At the WC level, tetragonal lanthanum dicarbide (I4/mmm) (uniaxial strain ε = -0.8% along [001]) shows a mean atomic volume of 16 Å³/atom. Experiment gives unstrained LaC2 (I4/mmm) a volume of 16.95 Å³/atom (diffraction). At the GFN1-xTB (tight binding) level, 2H-tungsten diselenide (P6₃/mmc) (+1.2% (0001) biaxial strain) shows a mean atomic volume of 19 Å³/atom. In the lab, unstrained WSe2 (P63/mmc) shows a volume of 20.26 Å³/atom (diffraction). According to MACE-MPA-0 (machine-learned potential), ZrTi3N4 (Pm-3m) (-1% uniaxial strain along [001]) has a mean atomic volume of 10 Å³/atom. According to r²SCAN, Al₂NP (Ima2) has a mean atomic volume of 15 Å³/atom. At the GGA-PBEsol level, the Mo-Co compound Mo₂Co (Fm3̄m) (at p = 1.5 GPa) shows a mean atomic volume of 15 Å³/atom. At the SevenNet-0 (machine-learned potential) level, WSiC₂ (P3m1) (-3% (0001) biaxial strain) shows a mean atomic volume of 11 Å³/atom. At the MEAM (force field) level, the Co-Cu compound CoCu (P3m1) (+1.5% (0001) biaxial strain) shows a mean atomic volume of 12 Å³/atom. At the PET-OMAD-S (machine-learned potential) level, Al₄NPAs₂ (R3m) (at p = 6 GPa) shows a mean atomic volume of 18 Å³/atom.